revPBE+D3(BJ) run on wurtzite AlSb (P63mc) finished: volume = 28.5 Å³ per atom [experiment: AlSb (F-43m): volume 28.86 Å³/atom (diffraction)]
hybrid DFT (HSE06) run on Ga3PAs2 (P3m1) finished: computed smallest direct gap = 1.546 eV
DFT (LDA) run on Li2LuCl5 (I4/m), -2.25% uniaxial strain along [110] finished: lattice constant c = 5.240 Å, density = 3.608 g/cm³, mean distance to the nearest neighbour = 2.345 Å, shortest distance from Cl to its first shell of neighbours = 2.268 Å, longest distance from Cl to its first shell of neighbours = 2.620 Å, mean transverse strain = 0.643 %
PBE+D3(BJ) run on monoclinic SnZrS2Se2 (Cm), +1.2% biaxial strain in the (100) plane finished: energy relative to the unstrained cell = 2.073 meV/atom, mean in-plane stress, positive in tension = 1.273 GPa